Within PET-OMat-S (machine-learned potential), InB4N5 [Imm2, orthorhombic] is found to have a wavenumber of the lowest-lying optical phonon at the Brillouin zone centre (negative if imaginary) of 159.6 cm^-1, an orientation-averaged phonon thermal conductivity at 300 K of 47.10 W/mK and an average lattice thermal conductivity of the isotopically pure crystal at 300 K of 49.80 W/mK.
Within EAM (force field), Ti3MoAl2 [P-3m1, trigonal] is found to have a V/N of 17.7 Å³ per atom.
ordered Sn0.25Si0.25Ge0.5 [Fmm2, orthorhombic] was studied in HSE06, where its calculated smallest direct gap equals 0.337 eV.
Within MACE-MPA-0 (machine-learned potential), Sn4Ge7Si [P3m1, trigonal] (-3% biaxial strain in the (0001) plane, other dimensions held) (remark: without LO-TO splitting) is found to have a highest phonon wavenumber at q = 0 (without LO–TO splitting) of 341 cm^-1.
Cd4S2SeTe [I-42m] was studied in r2SCAN+rVV10, where its calculated smallest direct gap equals 1.086 eV.
Within GGA-PBEsol, VGeP [I4mm, tetragonal] is found to have an incompressibility of 151 GPa.
RuPtZnAl [F-43m, cubic] was studied in r²SCAN, where its V/N equals 13.6 Å³ per atom.
Sn2Ge3Se2Te3 [Cm] was studied in GGA-PBEsol, where its V/N equals 26.6 Å³ per atom.
SrAgP [P-6m2] was studied in GGA-PBEsol, where its Debye temperature (elastic) equals 297.3 K.
AgIn3Sb2Te2 [P-4m2, tetragonal] (+2% biaxial strain in the (001) plane) was studied in PET-OMAD-S+D3(BJ) (machine-learned potential), where its wavenumber of the lowest-lying optical phonon at the Brillouin zone centre (negative if imaginary) equals 28.43 cm^-1.
geikielite (magnesium titanate) [R-3, rhombohedral] was studied in PET-MAD-S 1.6 (machine-learned potential), where its V/N equals 10.2 Å³ per atom. As measured, MgTiO3 (R-3) has a volume of 10.25 Å³/atom (diffraction).
TiVSi2 [Pmc2_1, orthorhombic] was studied in optB86b-vdW (remark: doubtful: it includes the strain energy of another functional's geometry), where its E_f equals -0.56 eV per atom.
NiCu3Ag2 [P-3m1, trigonal] (+1% uniaxial strain along [0001]) was studied in r²SCAN (remark: without LO-TO splitting), where its highest phonon wavenumber at q = 0 (without LO–TO splitting) equals 263 cm^-1.
SrSO4 (strontium sulfate) [I4_1/amd, tetragonal] was studied in HSEsol, where its calculated bandgap energy equals 7.54 eV.
In4Al3As2P5 [R3m] was studied in HSE06, where its calculated smallest direct gap equals 1.456 eV and its harmonic mean of the directional hole effective masses equals 0.263 mₑ.
Within DD-r2SCANH, CsRbH4N2 [Pm] (+3% biaxial strain in the (001) plane, other dimensions held) is found to have a calculated smallest direct gap of 5.207 eV.
ZnZrNi2 [P4/mmm, tetragonal] was studied in LDA, where its DOS near EF (about ±0.2 eV) equals 0.721 states/eV per atom and its average Fermi velocity equals 3.527 10⁵ m/s.
Within HSE06, ordered V5In0.5Ga0.5 [C2/m, monoclinic] is found to have a calculated bandgap energy of 0.00 eV.
Ba3La4O9 [R32] was studied in GGA-PBEsol, where its Debye temperature (elastic) equals 286.5 K.
Within r²SCAN, MgZn4S3Te2 [R3m, rhombohedral] is found to have a V/N of 23.8 Å³ per atom.
PtTeS [P3m1] was studied in r2SCAN+D3(BJ) (remark: doubtful: the cell and its end members may not have kept one structure), where its mixing energy relative to PtS2 and PtTe2 in the P-3m1 structure equals 53.51 meV/atom.
ScCu4In [F-43m, cubic] (+1.6% uniaxial strain along [001]) was studied in WC, where its DOS near EF (about ±0.2 eV) equals 0.116 states/eV per atom.
Within HSE03, ordered Hf1.5Ti0.5Pd [P4mm, tetragonal] is found to have a calculated bandgap energy of 0.00 eV.
In4NP3 [Pmm2, orthorhombic] was studied in GFN1-xTB (tight binding), where its V/N equals 24.1 Å³ per atom.
Within GGA-PBEsol, AlGaAsSb [R3m, rhombohedral] is found to have an E_f of -0.18 eV per atom.
CuNiO2 [C2/m, monoclinic] (+0.5% biaxial strain in the (001) plane) was studied in GGA-PBEsol, where its calculated bandgap energy equals 0.00 eV. When CuNiO2 (phase not stated) is measured, the band gap is 2.4 eV (sol-gel film on p-Si).
Within HSE06+D3, monoclinic nitrogen dioxide [P2_1/c, monoclinic] is found to have a wavenumber of the lowest-lying optical phonon at the Brillouin zone centre (negative if imaginary) of 45.79 cm^-1.
Within PET-OMat-S (machine-learned potential), ZnHg3Se2STe [Pm, monoclinic] is found to have a V/N of 29.3 Å³ per atom.
Ru2Si [P-62m] was studied in mBEEF (remark: doubtful: it includes the strain energy of another functional's geometry), where its E_f equals -0.32 eV per atom.
CaAu4Ag2 [I4/mmm, tetragonal] was studied in GGA-PBEsol, where its V/N equals 19.0 Å³ per atom.
InGeCrF6 [P3, trigonal] (-1.5% uniaxial strain along [11-20]) was studied in rVV10, where its density ρ equals 3.985 g cm⁻³, its mean nearest-neighbour distance equals 2.010 Å and its average transverse strain equals 0.759 %.
K3AgO2 [Ibam, orthorhombic] was studied in vdW-DF-cx, where its E_f equals -1.13 eV per atom.